DFT results

* Pb2HgZnS4 in P3m1, on the lattice of Cd2HgZnS4: HISS theoretical minimum vertical band gap 1.776 eV
* Sn4SSe2Te in R3m, on the lattice of Pb4SSe2Te: HSE theoretical minimum vertical band gap 0.514 eV
* cubic Ba6 O8 Ti1 in Fm-3m, No. 225: HSEsol theoretical minimum vertical band gap 3.317 eV
* monoclinic Bi3 S3 Sb1 Te3 in Pm, No. 6, -1.6% axial strain in the [010] direction: DFT-LDA theoretical minimum vertical band gap 0.495 eV
* triclinic S3 Se3 Ti1 Zr2 in P1, No. 1: rVV10 theoretical minimum vertical band gap 0.674 eV
* rhombohedral Ba1 Sr1 Te2 in R3m, No. 160: HSE theoretical minimum vertical band gap 2.968 eV, directionally averaged hole effective mass (harmonic mean) 0.386 m_e
* defect stannite ZnIn2Se4: MGGAC theoretical minimum vertical band gap 2.042 eV; vs expt.: ZnIn2Se4 (I-42m): band gap 1.82 eV (film, 293 K, optical absorption)
* orthorhombic Hg2 S4 Se1 Zn3 in Imm2, No. 44: HSE theoretical minimum vertical band gap 1.498 eV
* rhombohedral B2 Hf1 Pb1 S6 in R-3, No. 148: HSE theoretical minimum vertical band gap 2.335 eV
* tetragonal Bi2 Ca1 Mg1 Rb2 in P-4m2, No. 115: r²SCAN theoretical minimum vertical band gap 1.042 eV
* rhombohedral Ca2 Cd1 O6 Se1 in R3, No. 146, at the lattice parameters of Ca2CdTeO6: B1WC theoretical minimum vertical band gap 2.741 eV
* trigonal Be1 S2 Zn1 in P3m1, No. 156: TASK theoretical minimum vertical band gap 4.891 eV